First-principles data

formula & space group & functional & average volume per atom [Å³ per atom] & measured \\
\hline
LiNbO3-type ZnSnO$_{3}$ & R3c, rhombohedral & r2SCAN+rVV10 & 11.2 & - \\
Y$_{3}$GaO$_{6}$ & Cmc2$_{1}$, orthorhombic & r²SCAN & 13.3 & - \\
Y5ZnS4 & I4/m & r²SCAN & 21.9 & - \\
BaY2MgO5 & Pnma & HSE & 13.7 & - \\
Ba4TiO6 & R-3c & r²SCAN & 17.5 & - \\
CdAl$_{4}$As$_{4}$Se & Cm, monoclinic & r2SCAN+rVV10 & 23.6 & - \\
stibnite (Sb$_{2}$S$_{3}$) & Pnma, orthorhombic & r2SCAN+rVV10 & 26.1 & volume = 24.36 Å³/atom (diffraction) \\
Cu3In & P63/mmc & r²SCAN & 13.8 & - \\
LuInO$_{3}$ & P6$_{3}$cm, hexagonal & r²SCAN & 13.5 & - \\
V$_{8}$Sn & R$\bar{3}$, rhombohedral & GGA-PBEsol & 13.8 & - \\
Ti$_{3}$CBi & Cmcm, orthorhombic & r2SCAN+rVV10 & 16.0 & - \\
Al$_{2}$TeSe$_{4}$ & I4/m, tetragonal & HSE & 26.9 & - \\